When δ-dinickel silicide is calculated with GGA-PBE (remark: doubtful: it includes the strain energy of another functional's geometry), the E_f is -0.5 eV per atom. Measurements on it find a formation enthalpy of -132 kJ/mol (anti-PbCl2 type, low-temperature form, 298 K).
When thiospinel iron chromium sulfide (at 2 GPa) is calculated with GGA-PBE, the electronic density of states near the Fermi level (within about 0.4 eV) is 0.465 states/eV per atom, the near-E_F spin polarization is 85.77 % and the highest spin magnetic moment among all atomic sites is 2.975 Bohr magnetons. Experimentally, FeCr2S4 (Fd-3m) has an ordered moment of 4.2 μB (for Fe, at 4.2 K, by neutron diffraction, on a powder).
We ran GGA-PBE on ordered W0.75Mo0.25C in Amm2 and found that its V/N is 10 Å³/atom.
We ran GGA-PBEsol on tetragonal diplatinum silicide (at 10 GPa) and found that its electronic density of states near the Fermi level (within about 0.2 eV) is 0.253 states/eV per atom, its mean magnitude of the group velocity on the Fermi surface is 10.25 10⁵ m/s, its isotropically averaged Drude plasma energy is 7.235 eV, its in-plane Drude plasma frequency is 6.058 eV, its ω_p ∥ c is 9.146 eV and its bulk resistivity × MFP, directional mean is 10.77 10⁻¹⁶ Ω m².
We ran GGA-PBE on In2GaAlP4 in P-4m2 and found that its electron band mass is 0.10 m₀.
When EuLu2ZnO5 in I4/mcm is calculated with PBE+U, the length of lattice vector a is 6.369 Å and the c-axis length is 11.31 Å.
We ran GGA-PBE on Mn3GaN (manganese gallium nitride) in Pm-3m (spin-paired calculation) and found that its electronic density of states near the Fermi level (within about 0.4 eV) is 1.440 states/eV per atom and its total energy relative to the ferromagnetically initialized calculation is 129.2 meV per Mn atom.
We ran GGA-PBEsol on Fe5Pt3Ni4 in Pm ((001) plane strained biaxially by +1.2%) and found that its net magnetization is 1.4 μB per atom.
We ran GGA-PBEsol on β-Fe2PO5 (-0.8% strain applied along the [001] axis) and found that its net magnetization is 0.0 μB per atom.
We ran r2SCAN+D3(BJ) on In3PAs2 in Pmm2 (ε_biax = +2% in the (001) plane, all other strains zero) (remark: doubtful: the gap is so narrow that the bands may be crossed or inverted) and found that its calculated minimum direct energy gap is 0.104 eV. Experiment gives unstrained In3PAs2 (alloy, F-43m) a band gap of 0.7 eV (0 K, transmission edge and photoluminescence).
We ran GGA-PBE on ordered Si0.5Ge0.5 in R3m (ε_biax = +2.4% in the (0001) plane, all other strains zero) and found that its lowest Γ-point phonon frequency excluding acoustic modes (imaginary reported as negative) is 93.72 cm^-1.
When wurtzite GaP in P63mc is calculated with r²SCAN, the calculated minimum direct energy gap is 1.692 eV. Experimentally, GaP (P63mc) has a band gap of 2.19 eV (nanostructure, film, 10 K, photoluminescence excitation).
We ran GGA-PBE on FeIrP in Amm2 (-2% biaxial strain in the (001) plane) and found that its highest spin magnetic moment among all atomic sites is 2.364 Bohr magnetons, its energy relative to the unstrained structure is 7.695 meV per atom and its ⟨σ_∥⟩ (tension positive) is -4.838 GPa.
When RuNi3Si8 in Cmmm is calculated with GFN1-xTB (tight binding), the V/N is 15 Å³/atom.
When MgGeN2 (magnesium germanium nitride) in R3m is calculated with r²SCAN (remark: doubtful), the orientationally averaged effective hole mass (harmonic average) is 0.538 m₀.
When Ga4Al2P3As3 in P3m1 is calculated with GFN1-xTB (tight binding) (remark: without LO-TO splitting), the highest phonon wavenumber at q = 0 (without LO–TO splitting) is 376 cm^-1.